DFT-PBE gives orthorhombic LaCoIn4 (Cmcm, orthorhombic) a formation energy per atom of -0.3 eV atom⁻¹.
WC predicts that CuInNF (P3m1) has a lowest Γ-point phonon frequency excluding acoustic modes (imaginary reported as negative) of -48.80 cm-1.
DFT-PBEsol predicts that hexagonal Na2O (P63/mmc, hexagonal) has a computed band-gap energy of 1.5 eV.
As measured, unstrained NaI (Fm-3m) has a static permittivity of 7.28 (298 K). DFT-PBEsol predicts that cubic NaI (Fm-3m, cubic) (+1.2% biaxial strain in the (001) plane) has a low-frequency dielectric constant of 8.
Experiment gives Ru2FeSn (Fm-3m) a saturation moment per atom of 0.825 μB (Heusler, 77 K, in a field of 7 kOe). DFT-PBEsol gives L21 Ru2FeSn a magnetic moment of 1.0 μ_B/atom.
rev-vdW-DF2 gives Sn2TeS (P4/mmm) an elastic modulus C44 of 15.11 GPa, a Poisson's ratio (Voigt–Reuss–Hill average) of 0.246, a speed of sound (longitudinal, polycrystalline) of 3.805 km/s, a polycrystalline transverse sound velocity of 2.209 km/s and a θD from elastic constants of 234.8 K.
In the lab, unstrained La (Fm-3m) shows a volume of 37.03 Å³/atom (diffraction). DFT (LDA) predicts that hcp La (+2.4% uniaxial strain along [11-20]) has a volume of 36 Å^3/atom.
As measured, unstrained Ag2O (Pn-3m) has a density of 7143 kg/m³ (290 K). DFT-PBEsol predicts that cuprite-type Ag2O (-1.6% biaxial strain in the (110) plane) has a ρ of 7.399 g/cm^3, a mean nearest-neighbour (NN) spacing of 2.037 angstrom, a shortest center-to-vertex distance in the Ag coordination polyhedron of 2.036 angstrom, a distance from Ag to its farthest first-shell neighbor of 2.040 angstrom and a strain component in the direction normal to (110) of 3.233 %.